* FeKMn2O6 (Cmcm), temperature: 300: Boltzmann equation in r2SCAN+U (remark: without scattering by spins) average lattice thermal conductivity at 300 K from the Boltzmann transport equation with r2SCAN+U 9.84 W/mK, lowest directional κL at 300 K (r²SCAN+U) 1.76 W/mK, κL,max/κL,min (r2SCAN+U, 300 K) 8.1
* NOW (P2_1/c): r2SCAN density 10.59 g/cm3, formation energy ΔEcp relative to the most competing phases 62 meV per atom, atomisation energy per atom 6.48 eV atom⁻¹
* In7S8Tl (R3m): r2SCAN+rVV10 heat of formation -0.64 eV atom⁻¹
* Ir2Si (Fm-3m), (111) slab: r2SCAN work function Φ 5.21 eV
* FeB-type zirconium monosilicide: r2SCAN atomic volume 17.7 A^3/atom [expt.: volume = 17.41 Å³/atom (diffraction)]
* Co7ZnB4 (Amm2), (113) surface: r2SCAN surface energy 2.44 J m⁻²
* Hf3Ti2TaN6 (Cm): r2SCAN shear modulus μ 159 GPa, Young modulus 399 GPa
* In4AsP3 (P-43m), temperature: 300: Boltzmann equation in PET-MAD, on a structure that the potential relaxed and DFT didn't mean phonon thermal conductivity κph at 300 K from the Peierls-Boltzmann equation with a learned interatomic potential 42.17 W/mK, lattice thermal conductivity (LTC) along the highest-LTC direction, MLFF-based BTE, 300 K 42.17 W/mK, phonon thermal conductivity κph in the direction where it is lowest, from the Boltzmann equation with an ML potential at 300 K 42.17 W/mK, lattice thermal conductivity anisotropy ratio κ_max/κ_min at 300 K (BTE, machine-learned potential) 1.00, directionally averaged lattice thermal conductivity κL of the isotopically pure crystal at 300 K from the phonon BTE with an ML potential 42.32 W/mK, average phonon linewidth-to-frequency ratio at 300 K from the Boltzmann transport equation with a machine-learned interatomic potential 0.69 %
* CaSe2Tl2 (R-3m), temperature: 600, bands: hse06, carriers: electrons, doping: 19: phonons at Γ and the response to a field (r2SCAN+rVV10) εs (AMSET input) 16.3, effective polar-mode energy Epo 20 meV
* wolframite-type FeVO4 (P2/c): r2SCAN+U calculated minimum direct band gap 2.05 eV [expt.: FeVO4 (phase I, P-1): band gap = 2.1 eV]
* N3ThV (C2/c), temperature: 300: r2SCAN κL along c at 300 K (r2SCAN-BTE) 5.11 W/mK
* Mg10Ni9O21 (P-3c1): r2SCAN+U density 4.88 g/cm3
* Ba2GaRbTe4 (Pnma): r2SCAN+rVV10 atomic volume 37.8 A^3/atom
* Cu6ZnGe2 (P-62m): r2SCAN photon-energy span of the hyperbolic band 0.00 eV, metric chroma (C*) 4, CIELAB lightness 85, a* -2, CIELAB yellow-blue coordinate b* 3, minimum plasma frequency over polarization directions 6.42 eV
* GeO6TeZn (P4_2nm): r2SCAN electronic contribution to the dielectric constant from r2SCAN 4.29
* B4F34GeMg3Sb4 (R-3): r2SCAN+rVV10 heat of formation -3.00 eV atom⁻¹
* Cu2SiTe3 (Cc): r2SCAN with the gap of HSE06, with independent particles film k at 248 nm 1.89, n_film(248 nm) 2.55
* Cu2NiZn (P4/mmm), spin-orbit: if heavy: phonons alone in r2SCAN, at 300 K resistivity due to electron-phonon scattering at 300 K 4.02 μΩ cm, electron MFP at 300 K (r²SCAN, incl. SOC correction if any) 29.3 nm
* Bi2InLi3 (I-42d): r2SCAN+rVV10 ω_max(Γ) without LO-TO splitting 317 cm⁻¹, strongest IR peak wavenumber 210 cm⁻¹, strongest IR peak intensity normalized to the sum of all IR intensities 32 %, maximum IR mode intensity 691 km/mol per formula unit, ΣI_IR/V (all modes) 14.12 km/mol per Å³
* monoclinic barium iridate (C2/m): r2SCAN heat of formation -1.81 eV atom⁻¹
* N7OZr8 (Fm-3m): r2SCAN magnetization M 0.00 μ_B/atom
* orthorhombic strontium hafnate (Pnma): HSE06 calculated minimum direct band gap 5.86 eV [expt.: SrHfO3 (Pnma): band gap = 6.1 eV (film, spectroscopic ellipsometry)]
* tin niobate (C2/c): r2SCAN with independent particles and HSE06's gap, at 589 nm double refraction at 589 nm (if that is longer than the direct-gap wavelength) 0.330, refractive index at 589 nm (for photon energies below the direct gap) 2.63
* ScCm7Mo6O30 (R-3), temperature: 300: r2SCAN+U (remark: without scattering by spins) r2SCAN+U Boltzmann-transport lattice thermal conductivity κl along the highest-κ direction at 300 K 1.46 W/mK, orientation-averaged κph at 300 K with all elements monoisotopic (Boltzmann transport, r2SCAN with a Hubbard U correction) 1.36 W/mK, κL along a at 300 K (BTE, r2SCAN+U) 1.30 W/mK, lattice contribution to the thermal conductivity along b at 300 K (Peierls–Boltzmann equation, r2SCAN with a Hubbard U correction) 1.30 W/mK, c-axis lattice thermal conductivity at 300 K from the Boltzmann transport equation with r2SCAN+U 1.46 W/mK